CsClO₄ (Pnma) by r2SCAN -> electron polaron coupling constant α 5.84, mean energy of the longitudinal polar phonons 20 meV
KNiIO₆ (P312) by r2SCAN -> frequency of the highest polar LO mode 721 1/cm
half-Heusler VRuSb (F4̄3m) by r²SCAN + SOC (remark: The undoped crystal's own electrons and holes change the coefficient by 10 μV/K or more up to 10¹⁹ per cm³ at 600 K and up to 10²⁰ at 900 K, and the second set's often at heavier doping and lower temperature too. Those values, of which some even have their sign reversed, hang on the gap, and on giving electrons and holes the same relaxation time. HSE06 gives these bands a gap of 1.05 eV) -> undoped electrical conductivity over relaxation time at 300 K 0.0012 ×10¹⁸ per Ω m s, undoped electrical conductivity over relaxation time at 600 K 0.22 ×10¹⁸ per Ω m s, undoped electrical conductivity over relaxation time at 900 K 1.8 ×10¹⁸ per Ω m s
SrVSeO₆ (P3̄1c), at 300 K by r2SCAN -> grain-interior phonon thermal conductivity parallel to a at 100 nm grain size 4.1 W m-1 K-1, grain-interior phonon thermal conductivity parallel to b at 100 nm grain size 4.1 W m-1 K-1, lattice thermal conductivity along the c axis within a single 100 nm grain 2.2 W m-1 K-1
zinc-blende BP by r2SCAN -> average static dielectric constant 8.8, mean polar phonon frequency 102 meV, ⟨ħω_ph⟩ 68 meV; vs measured: static permittivity = 11
AgSnO(PO₄) (C2/c), at 600 K by r2SCAN -> grain-interior phonon thermal conductivity parallel to a at 100 nm grain size 1.1 W m-1 K-1, grain-interior phonon thermal conductivity parallel to b at 100 nm grain size 1.4 W m-1 K-1, lattice thermal conductivity along the c axis within a single 100 nm grain 1.3 W m-1 K-1
antifluorite Li₂Te by r2SCAN -> phonon contribution to the Helmholtz free energy (T = 50 K) 39 meV per atom, phonon contribution to the Helmholtz free energy (T = 100 K) 36 meV per atom, phonon contribution to the Helmholtz free energy (T = 200 K) 19 meV per atom, phonon contribution to the Helmholtz free energy (T = 298 K) -7 meV per atom, phonon contribution to the Helmholtz free energy (T = 600 K) -128 meV per atom, phonon contribution to the Helmholtz free energy (T = 1000 K) -348 meV per atom
matlockite-type SrClF, mobile electrons by r²SCAN + SOC -> thermoelectric power at 300 K and a carrier density of 1e+18 cm⁻³ -423 uV/K, thermoelectric power at 300 K and a carrier density of 1e+19 cm⁻³ -230 uV/K, thermoelectric power at 300 K and a carrier density of 1e+20 cm⁻³ -78 uV/K
BaCu₉Si₄ (I4/mcm) by r2SCAN -> phonon contribution to the Helmholtz free energy (T = 50 K) 35 meV per atom, phonon contribution to the Helmholtz free energy (T = 100 K) 32 meV per atom, phonon contribution to the Helmholtz free energy (T = 200 K) 16 meV per atom, phonon contribution to the Helmholtz free energy (T = 298 K) -10 meV per atom, phonon contribution to the Helmholtz free energy (T = 600 K) -134 meV per atom, phonon contribution to the Helmholtz free energy (T = 1000 K) -356 meV per atom
Rb3InS3 (C2/m) by r²SCAN and r²SCAN+rVV10 -> optical dielectric constant 3.38, lattice contribution to the static dielectric constant 3.54, index of refraction (n) 1.84, refractive index anisotropy (Δn) 0.131, reflectance in the transparent region below the gap 0.087, electronic polarisability 24.6 Å³ per formula unit
BaY₂O₄ (Cmcm), mobile electrons by r²SCAN + SOC -> thermoelectric power at 900 K and a carrier density of 1e+18 cm⁻³ -585 uV/K, thermoelectric power at 900 K and a carrier density of 1e+19 cm⁻³ -387 uV/K, thermoelectric power at 900 K and a carrier density of 1e+20 cm⁻³ -198 uV/K, thermoelectric power at 900 K and a carrier density of 1e+21 cm⁻³ -61 uV/K
Cu₂CdSiSe₄ (I4̄2m) by r2SCAN -> electron polaron coupling constant α 0.230, polaron binding energy for electrons 5.6 meV, electron polaron effective mass 0.11 m_0, Fröhlich coupling constant α for holes 0.566, hole polaron binding energy 14 meV, mean energy of the longitudinal polar phonons 24 meV